tetragonal ordered Mg₀.₅Cd₀.₅Zr₃ in P4/mmm by r²SCAN+rVV10 -> cell volume per atom 23 Å^3/atom
PbFeF7 in P21 by r²SCAN+U -> cell volume per atom 13 Å^3/atom
triclinic Mn₂Hg₁₅O₃ in P1 by r²SCAN -> cell volume per atom 22 Å^3/atom
BaAu2Be2 in I4/mmm by GGA-PBE -> cell volume per atom 21 Å^3/atom
cubic Hf₃InN in Pm3̄m by r²SCAN -> cell volume per atom 18 Å^3/atom
NbReO6 in R3 by r²SCAN+U -> cell volume per atom 14 Å^3/atom
hexagonal Pr₃Sm₂Au₄ in P6₃/mcm by r²SCAN -> cell volume per atom 27 Å^3/atom
orthorhombic Sc₃MnCo₂C₃ in Cccm by r²SCAN -> cell volume per atom 13 Å^3/atom
hexagonal RbMnCl3 in P63/mmc by r²SCAN+U+rVV10 -> cell volume per atom 26 Å^3/atom
scheelite LiErF₄ by r²SCAN -> cell volume per atom 12 Å^3/atom
tetragonal Cs₂Cu₂TiSe₄ in P4₂/mcm by HSEsol -> cell volume per atom 27 Å^3/atom [observed: volume 27.08 Å³/atom (153 K, diffraction)]
rhombohedral MnGeTe₂ in R3̄m by GGA-PBE -> cell volume per atom 26 Å^3/atom
rhombohedral ZrNi₃ in R3̄m by GGA-PBE -> cell volume per atom 13 Å^3/atom [observed: ZrNi3 (P63/mmc): volume 13.13 Å³/atom (diffraction)]
tetragonal CaAgN in I4/mmm by r²SCAN+rVV10 -> cell volume per atom 18 Å^3/atom
ThFeCo3B in P6/mmm by r²SCAN -> cell volume per atom 13 Å^3/atom
monoclinic manganese monochloride in P2₁/m by r²SCAN+U+rVV10 -> cell volume per atom 22 Å^3/atom